Simulation summary

## body-centered cubic Ag
DFT (PBEsol) results
C11: 108.5 GPa
C12: 118.9 GPa
C44: 68.29 GPa

## TiVO4 (space group I-4m2)
PET-OMat-S (machine-learned potential) results
C11: 109.3 GPa
C12: 329.0 GPa
C13: 128.9 GPa
C33: 189.2 GPa
C44: 45.08 GPa

## cubic Na<sub>3</sub>SbS<sub>4</sub>
DFT (PBE) results
remark: doubtful: the cell is unstable against strain in DFT
C11: 38.80 GPa
C12: 12.54 GPa
C44: -1.37 GPa
Voigt–Reuss–Hill shear modulus: 9.10 GPa
E<sub>VRH</sub>: 23.93 GPa
Poisson's ratio ν<sub>H</sub> in the Hill approximation: 0.315

## AgBa<sub>3</sub>N (space group P6<sub>3</sub>/mmc)
WC results
C11: 31.86 GPa
C12: 19.47 GPa
C13: 6.62 GPa
C33: 57.26 GPa
C44: -30.86 GPa
maximum phonon frequency at Γ (simulation cell): 446.2 cm-1

## Rb<sub>2</sub>LiFeF<sub>6</sub> (space group P-3m1)
DFT (PBE) results
C11: 41.13 GPa
C12: 15.98 GPa
C13: 6.06 GPa
C33: 74.63 GPa
C44: 0.02 GPa
maximum atom-resolved spin moment: 3.902 μB

## NaInTe<sub>2</sub> (space group I4/mcm)
DFT (PBEsol) results
C11: 26.93 GPa
C12: 26.91 GPa
C13: 10.36 GPa
C33: 66.63 GPa
C44: 9.17 GPa

## MnPdNiAl (space group P4mm)
DFT (PBE) results
C11: 162.4 GPa
C12: 129.2 GPa
C13: 143.2 GPa
C33: 155.2 GPa
C44: 94.20 GPa
Poisson's ratio ν<sub>H</sub> in the Hill approximation: 0.380

## RbFe<sub>2</sub>Bi<sub>2</sub> (space group I4/mmm)
MACE-MPA-0 (machine-learned potential) results
C11: 39.65 GPa
C12: 42.01 GPa
C13: 28.72 GPa
C33: 62.93 GPa
C44: 15.61 GPa

## RuIrSi2 (space group P4/mmm)
PET-OMAD-S (machine-learned potential) results
remark: doubtful: the cell is unstable against strain in DFT
C11: 276.1 GPa
C12: 285.1 GPa
C13: 208.0 GPa
C33: 364.2 GPa
C44: 89.27 GPa

## KRb2AgCr2O8 (space group P-3m1)
MACE-MPA-0 (machine-learned potential) results
C11: 34.06 GPa
C12: 29.49 GPa
C13: 14.27 GPa
C33: 63.58 GPa
C44: 2.77 GPa
maximum phonon frequency at Γ (simulation cell): 946.4 cm-1

## Li<sub>3</sub>NbTe<sub>4</sub> (space group P-43m)
PET-OMAD-S (machine-learned potential) results
C11: 17.34 GPa
C12: -0.98 GPa
C44: -0.56 GPa
maximum phonon frequency at Γ (simulation cell): 367.5 cm-1

## TaGaP (space group P-62m)
DFT (PBEsol) results
remark: doubtful: the cell is unstable against strain in DFT
C11: 183.4 GPa
C12: 211.6 GPa
C13: 115.0 GPa
C33: 205.7 GPa
C44: 39.05 GPa

## Ti<sub>2</sub>Co<sub>3</sub>Al<sub>3</sub> (space group R3m)
PET-OMat-S (machine-learned potential) results
C11: 150.0 GPa
C12: 76.52 GPa
C13: 90.74 GPa
C33: 201.5 GPa
C44: 15.34 GPa

## SbCrO<sub>3</sub> (space group R32)
MACE-MPA-0 (machine-learned potential) results
C11: 190.7 GPa
C12: 162.6 GPa
C13: 115.0 GPa
C33: 140.7 GPa
C44: 16.35 GPa
maximum phonon frequency at Γ (simulation cell): 468.4 cm-1

## Au (space group Im-3m)
EAM (force field) results
C11: 148.7 GPa
C12: 156.6 GPa
C44: 53.32 GPa

## Hf3As2S3 (space group P-62m)
DFT (PBEsol) results
remark: doubtful: the cell is unstable against strain in DFT
C11: 226.6 GPa
C12: 98.61 GPa
C13: 46.00 GPa
C33: 134.8 GPa
C44: -19.32 GPa

## CoAgSi<sub>4</sub> (space group R-3m)
SevenNet-0 (machine-learned potential) results
remark: doubtful: it relaxed to a cell whose proportions differ from the given one's by over 8%
C11: 126.3 GPa
C12: 96.57 GPa
C13: 63.59 GPa
C33: 84.29 GPa
C44: -7.42 GPa

## Na2SrGeS4 (space group I-42m)
DFT (PBEsol) results
remark: doubtful: the cell is unstable against strain in DFT
C11: 66.38 GPa
C12: 12.88 GPa
C13: 19.03 GPa
C33: 60.76 GPa
C44: 9.79 GPa

## AgGaO<sub>2</sub> (space group P3m1)
MACE-MPA-0 (machine-learned potential) results
C11: 80.30 GPa
C12: 100.4 GPa
C13: 71.66 GPa
C33: 203.7 GPa
C44: 5.79 GPa

## PdCuGe<sub>4</sub> (space group R-3m)
PET-OMat-S (machine-learned potential) results
C11: 82.45 GPa
C12: 86.05 GPa
C13: 67.57 GPa
C33: 98.88 GPa
C44: 7.90 GPa
maximum phonon frequency at Γ (simulation cell): 182.0 cm-1

## scheelite-type CaWO<sub>4</sub>
PET-OMat-S+D3(BJ) (machine-learned potential) results
C11: 145.3 GPa
C12: 69.17 GPa
C13: 45.92 GPa
C33: 128.4 GPa
C44: 25.87 GPa
measured: C11 143 GPa (single crystal, 293 K), C12 61 GPa (scheelite, single crystal, 298 K), C13 56.2 GPa (at 300 K), C33 128 GPa (single crystal, 293 K), C44 33.61 GPa (300 K, ultrasound velocities)

## KGa<sub>3</sub> (space group Fm-3m)
MACE-MPA-0 (machine-learned potential) results
C11: 46.01 GPa
C12: 21.03 GPa
C44: -10.65 GPa
maximum phonon frequency at Γ (simulation cell): 188.1 cm-1

## Ag<sub>2</sub>NiSn (space group P4/nmm)
PET-OMat-S (machine-learned potential) results
C11: 131.4 GPa
C12: 58.32 GPa
C13: 87.70 GPa
C33: 79.66 GPa
C44: 32.86 GPa

## Hf<sub>3</sub>Ge<sub>3</sub>N<sub>8</sub> (space group R3)
MACE-MPA-0 (machine-learned potential) results
C11: 161.3 GPa
C12: 101.8 GPa
C13: 110.4 GPa
C33: 212.2 GPa
C44: 27.26 GPa

## RuFe<sub>2</sub>Ni (space group P4/mmm)
SevenNet-0 (machine-learned potential) results
C11: 185.2 GPa
C12: 213.2 GPa
C13: 164.3 GPa
C33: 202.0 GPa
C44: 58.07 GPa

## MgAu<sub>2</sub>Al (space group P6<sub>3</sub>/mmc)
EAM (force field) results
C11: 101.8 GPa
C12: 113.3 GPa
C13: 66.64 GPa
C33: 150.7 GPa
C44: 18.56 GPa

## Al<sub>2</sub>NP (space group R-3m)
SevenNet-0 (machine-learned potential) results
C11: 89.16 GPa
C12: 225.2 GPa
C13: 102.7 GPa
C33: 339.4 GPa
C44: 48.31 GPa

## ordered Al<sub>0.25</sub>In<sub>0.75</sub> (space group I4/mmm)
PET-MAD-S 1.6 (machine-learned potential) results
C11: 37.82 GPa
C12: 56.62 GPa
C13: 43.16 GPa
C33: 51.70 GPa
C44: 4.54 GPa

## Rb2ScInF6 (space group Fm-3m)
DFT (PBE) results
C11: 59.69 GPa
C12: 19.74 GPa
C44: 0.19 GPa